Computed values

With r²SCAN+rVV10, we obtain for C$_{4}$HN$_{5}$ in No. 14 ((010)-plane biaxial strain: +2.4%) a volume per atom of 12.3 Å^3/atom. When unstrained C4HN5 (P21/c) is measured, the volume is 12.52 Å³/atom (110 K, diffraction).

With r2SCAN, we obtain for La2YScO6 in P-6m2 a volume per atom of 19.7 Å^3/atom.

Calculations on Au$_{3}$Sc$_{3}$S$_{3}$Te$_{2}$Se in No. 8 with PET-OMAD-S (machine-learned potential) yield a volume per atom of 22.7 Å^3/atom.

With PBEsol, we obtain for La$_{2}$TaNbO$_{8}$ in No. 2 a volume per atom of 13.5 Å^3/atom.

Calculations on Rb2GeSe2O8 in R-3m with OFR2 yield a volume per atom of 15.2 Å^3/atom.

With PET-OMAD-S (machine-learned potential), we obtain for V$_{2}$Ti$_{3}$Si$_{4}$ in No. 14 a volume per atom of 14.1 Å^3/atom.

With SevenNet-l3i5 (machine-learned potential), we obtain for AgPAsN in C2 a volume per atom of 16.4 Å^3/atom.

With PET-OMat-S (machine-learned potential), we obtain for orthorhombic tridymite (SiO$_{2}$) in No. 20 ([100] axis strained uniaxially by -2%) a volume per atom of 15.2 Å^3/atom. In the lab, unstrained SiO2 (C2221) shows a volume of 15.08 Å³/atom (diffraction).

With LAK, we obtain for NbPbAs in No. 129 a volume per atom of 22.5 Å^3/atom.

With GFN1-xTB (tight binding), we obtain for ZrSe$_{3}$ in No. 11 ((001)-plane biaxial strain: +2%) a volume per atom of 22.5 Å^3/atom. Measurements on unstrained ZrSe3 (P21/m) find a volume of 23.74 Å³/atom (diffraction).

With PBEsol, we obtain for Ni$_{3}$PtAg$_{5}$ in No. 44 (spin polarization neglected) a volume per atom of 14.4 Å^3/atom.

With r2SCAN, we obtain for AgCd$_{2}$AlSe$_{4}$ in No. 8 ([100] axis strained uniaxially by -3%) a volume per atom of 26.5 Å^3/atom.

Calculations on FeCuC5N6O in I4mm (+0.8% biaxial strain in the (110) plane) with MACE-MPA-0 (machine-learned potential) yield a volume per atom of 20.1 Å^3/atom.

Calculations on Zr$_{2}$PtPd in No. 11 with MACE-MPA-0 (machine-learned potential) yield a volume per atom of 19.3 Å^3/atom.

Calculations on beta-W-type Nb$_{3}$In ((001)-plane biaxial strain: +2%) with PET-OMAD-S (machine-learned potential) yield a volume per atom of 18.6 Å^3/atom. When unstrained Nb3In (Pm-3n) is measured, the volume is 18.64 Å³/atom (diffraction).

With MACE-MPA-0 (machine-learned potential), we obtain for Sc2Nb2O7 in Fd-3m a volume per atom of 11.5 Å^3/atom.